DFT results

* Ti4IrNi3Si4 in Pm, neutral Ir-on-Ni antisite (site 3 of 3), 24-atom cell: DFT (PBEsol) density of states within about 0.4 eV of the Fermi level 0.622 states/eV per atom
* rock salt hafnium mononitride, V<sub>Hf</sub><sup>0</sup> defect, supercell of 32 atoms: r2SCAN meta-GGA density of states within about 0.4 eV of the Fermi level 0.278 states/eV per atom
* Ti<sub>4</sub>Al<sub>2</sub>CN in P-3m1, trigonal: DFT (PBE) lattice constant a 3.033 Å, lattice constant c 13.67 Å, density 4.139 g/cm³, mean distance to the nearest neighbour 2.284 Å, shortest distance between two atoms 2.090 Å; vs measured: Ti2AlC0.5N0.5 (alloy, hexagonal, P63/mmc): density = 4.2 g/cm³ (polycrystal, experimental density)
* AlBN<sub>2</sub> in P3m1, trigonal, (11-20) surface plane, 8.6 Å thick layer: HSE06@PBE calculated smallest direct gap 3.912 eV
* InAlPAs in Pm, monoclinic: DFT (PBEsol) volume 24.1 Å³/atom
* ordered Ga<sub>0.6</sub>Al<sub>0.4</sub>Sb in Cm, monoclinic, V<sub>Sb</sub><sup>0</sup> defect (site 3 of 5), 30-site supercell, all Δμ = 0 relative to the elemental phases: vdW-DF-cx (remark: doubtful: it includes the strain energy of another functional's geometry) formation energy 2.87 eV
* CaFCl in Pmmn, orthorhombic, Se<sub>Cl</sub> defect, 25% Se doping, +1.2% biaxial strain in the (100) plane: DFT (PBEsol) net spin moment of the cell 1 μB, largest spin moment on one atom 0.343 μB
* silicon dioxide in P2<sub>1</sub>, monoclinic: HSE06@PBE calculated band gap 7.42 eV; vs measured: SiO2 (α-quartz, P3121): band gap = 8.9 eV
* WGeSi in I4mm, tetragonal, (110) surface plane, 13.9 Å thick layer: DFT (PBE) mean distance to the nearest neighbour 2.581 Å, distance between the film's outermost nuclei 12.04 Å, shortest distance between two atoms 2.499 Å
* Sc<sub>6</sub>CdIn in P-6m2, hexagonal, Cd<sub>Sc</sub><sup>0</sup> defect (site 2 of 2), 24-site supercell, all Δμ = 0 relative to the elemental phases: DFT (PBEsol) formation energy -0.17 eV
* zinc-blende BP in F-43m, (110) surface, 11.3 Å film: r²SCAN+D4 electron affinity 5.27 eV
* zircon-type lutetium orthovanadate: r2SCAN meta-GGA lattice constant a 7.016 Å, lattice constant c 6.215 Å; vs measured: a = 7.023, c = 6.231 Å (298 K, diffraction)
* SnSiC2 in P-4m2: vdW-DF-cx elastic Debye temperature 652.7 K
* YAlO3 in R-3c, (11-20) surface, 5.3 Å film: DFT (PBE) ionization energy 6.23 eV
* BiSb<sub>3</sub>Te<sub>6</sub> in Pm, monoclinic, 2D sheet, 2L: PBE+D3(BJ) calculated smallest direct gap 0.452 eV; vs measured: bulk BiSb3Te6 (alloy, R-3m): band gap = 0.17 eV (FTIR absorption edge)
* hexagonal Na3P in P63/mmc, (0001) surface, 13.2 Å film: DFT (PBE) electron affinity 2.19 eV
* rutile titania in P4<sub>2</sub>/mnm, tetragonal: DFT (PBEsol) formation energy -3.14 eV/atom; vs measured: formation enthalpy = -225 kcal/mol (rutile, 298 K)
* BiSbSeTe<sub>2</sub> in R3m, rhombohedral, Sb<sub>Se</sub><sup>0</sup> defect, 35-site supercell, all Δμ = 0 relative to the elemental phases: PET-OMAD-S+D3(BJ) (machine-learned potential) formation energy 0.58 eV
* C<sub>2</sub>Si<sub>3</sub> in Cm, monoclinic, B<sub>Si</sub> defect (site 2 of 6), with 4.17% boron: DFT (PBEsol) density of states within about 0.4 eV of the Fermi level 0.076 states/eV per atom
* FeSi-type AuBe, (001) surface plane, 7.0 Å thick layer: DFT (PBE) work function 4.27 eV
* Hf3SnSe2S6, neutral Se-on-S antisite (next to 2 Hf and 1 Sn) in a sheet, 36-atom cell, from the pure elements: r2SCAN meta-GGA formation energy 0.32 eV
* Ta<sub>2</sub>PdS<sub>6</sub> in C2/m, monoclinic, V<sub>Ta</sub><sup>0</sup> defect, 27-site supercell, all Δμ = 0 relative to the elemental phases: rev-vdW-DF2 (remark: doubtful: it includes the strain energy of another functional's geometry) formation energy 6.73 eV
* Sn4C3Ge in R3m, (11-20) surface, 3.8 Å film: PBE+D3(BJ) calculated band gap 0.61 eV
* ordered Ga<sub>0.5</sub>Al<sub>0.5</sub>P in P3m1, trigonal, V<sub>Al</sub><sup>0</sup> defect (site 2 of 3), supercell of 36 atoms: vdW-DF-cx (remark: doubtful) net spin moment of the cell 0.122 μB, largest spin moment on one atom 0.049 μB
* Sr3ZrTiRuO9 in P3m1: HSEsol net magnetic moment 0.13 μB/atom
* CdZnAl<sub>2</sub>Ga<sub>2</sub>O<sub>8</sub> in C2/m, monoclinic: DFT (PBE) (remark: doubtful) hole mass (harmonic mean over directions) 1.566 m_e
* GeSi<sub>2</sub>C<sub>2</sub>Sn in P3m1, trigonal, (11-20) surface plane, 3.5 Å thick layer: DFT (PBEsol) calculated smallest direct gap 0.922 eV
* MgW in Cmmm, orthorhombic, (100) surface plane, 11.8 Å thick layer: DFT (PBE) mean distance to the nearest neighbour 2.702 Å, distance between the film's outermost nuclei 10.51 Å, shortest distance between two atoms 2.578 Å
* ordered RuGe<sub>0.5</sub>Si<sub>0.5</sub> in P2<sub>1</sub>, monoclinic: r2SCAN meta-GGA calculated widest gap near the Fermi level 0.219 eV, calculated gap between filled and empty levels 0.219 eV; vs measured: RuGe0.5Si0.5 (alloy, P213): band gap = 0.2 eV (electrical transport)
* Pt3Se5S in R3, sheet, 1 layer: DFT-LDA calculated smallest direct gap 1.501 eV
* hafnium germanate in Ima2, orthorhombic: r2SCAN meta-GGA (remark: doubtful) hole mass (harmonic mean over directions) 2.977 m_e
* CaCO in I4mm, tetragonal: DFT (PBE) (remark: doubtful: it includes the strain energy of another functional's geometry) formation energy -0.69 eV/atom